DFT results

formula  space group  system  experiment  functional  remark  mean atomic volume [Å3/atom]
tetragonal FeRuV2  P4/mmm, no. 123  -  -  PBE  -  12.8
orthorhombic FeTeSe  Pmn2_1, no. 31  -  -  PBEsol  -  18.1
orthorhombic Ir3RhO8  Cmmm, no. 65  -  -  MACE-MPA-0 (machine-learned potential)  -  11.1
Nb2O4Se  C2/m  at 6 GPa  -  PET-OMat-S (machine-learned potential)  -  20.9
trigonal Ga3InSb4  P3m1, no. 156  (0001)-plane biaxial strain: -3%  -  PET-OMat-S (machine-learned potential)  -  30.3
Mn2GaAl  Pmmm  -  -  PBE  -  13.3
rhombohedral Sn4C3Ge  R3m, no. 160  -  -  rVV10  -  19.8
trigonal Mg2Co  P-3m1, no. 164  -  -  PBE  -  17.2
tetragonal FeScRbN2  P-4m2, no. 115  -  -  PBEsol  not the ground state  18.5
SiGe  Pmma  +1.2% biaxial strain in the (100) plane  -  r2SCAN+rVV10  -  21.7
Ni2GeSi  Pmn21  +1.5% uniaxial strain along [001]  -  PET-MAD-S 1.6 (machine-learned potential)  -  12.7
orthorhombic AlCo2Ir  Immm, no. 71  uniaxial strain ε = -1% along [100]  -  PBEsol  -  12.0
trigonal HfTi2CN2  P-3m1, no. 164  -  -  PET-OMat-S (machine-learned potential)  -  10.6
orthorhombic Cd3SSe2  Imm2, no. 44  -  -  PBE  -  28.6
Sc5AlN6  C2/m  -2% biaxial strain in the (001) plane  -  SevenNet-0 (machine-learned potential)  -  10.7
monoclinic Sc2MgGeO6  P2_1/c, no. 14  -  -  rigid-ion Morse (force field)  -  10.4
trigonal W2SSe3  P3m1, no. 156  -  -  vdW-DF  -  22.2
rhombohedral InB3P2Sb2  R3m, no. 160  -  -  PBE  -  18.5
rhombohedral MnSbS3  R-3, no. 148  (0001)-plane biaxial strain: -1.6%  -  rVV10  -  20.8
columbite TiO2  -  uniaxial strain ε = +1.6% along [001]  unstrained TiO2 (P42/mnm): volume 10.41 Å³/atom (diffraction)  Buckingham (force field)  -  10.1
B2 AuMg  Pm-3m, no. 221  (111)-plane biaxial strain: +3%  unstrained AuMg (Pm-3m): volume 17.31 Å³/atom (diffraction)  EAM (force field)  -  20.0
rhombohedral GaBAs2  R3m, no. 160  -  -  LDA  -  17.6
Li2AuP  Cmcm  -  -  PBE+D3  -  15.8
tetragonal MnSr2O4  I4/mmm, no. 139  -  volume 12.80 Å³/atom (diffraction)  PBEsol  -  12.5
cubic CuSn2  Fm-3m, no. 225  -  -  MS2  -  21.5
trigonal HfTaC2  P-3m1, no. 164  -  -  revTPSS  -  12.3
GaAl3As3Sb  Cm  -  -  GFN1-xTB (tight binding)  -  23.2
Cd2HfSnO6  R3  -  -  PBE  -  13.5
monoclinic NiPt3Ti4Si8  Pm, no. 6  -  -  PET-OMat-S (machine-learned potential)  -  15.4
trigonal ZrSiO4  P321, no. 150  -  ZrSiO4 (I41/amd): volume 10.99 Å³/atom (diffraction)  r²SCAN  -  20.3
orthorhombic Ga3InSb3As  Amm2, no. 38  -  -  PBE  -  30.0
rhombohedral Ga4BAs2Sb3  R3m, no. 160  -  -  PBE  -  25.1